First-principles data

r²SCAN gives CoPt5Zn4 in P4/mmm, no. 123 (+1% equibiaxial strain in (001)) an average volume per atom of 14.1 Å3/atom. r²SCAN gives rock-salt GeTe (4 GPa) an average volume per atom of 25.0 Å3/atom. In experiments on GeTe (Fm-3m) at ambient pressure, the volume is 27.27 Å³/atom (diffraction). r²SCAN+rVV10 predicts that ZrTa2SnSe8 in P2/m, no. 10 (uniaxial strain ε = -1% along [010]) has an average volume per atom of 24.6 Å3/atom. PBEsol gives Hf2Co3Fe in R-3m an average volume per atom of 13.1 Å3/atom. HSE06+D3 predicts that SbNS2F6 in C2/m, no. 12 (4 GPa) has an average volume per atom of 14.6 Å3/atom. PBEsol gives Zr4Si4Te2SeS in Ama2 an average volume per atom of 19.3 Å3/atom. MACE-MPA-0+D3(BJ) (machine-learned potential) predicts that Sr2TiSnO6 in Pmm2, no. 25 has an average volume per atom of 12.8 Å3/atom. PET-OMat-S (machine-learned potential) gives Mn3Ge in Pm-3m, no. 221 (uniaxial strain ε = +1.5% along [001]) an average volume per atom of 12.3 Å3/atom.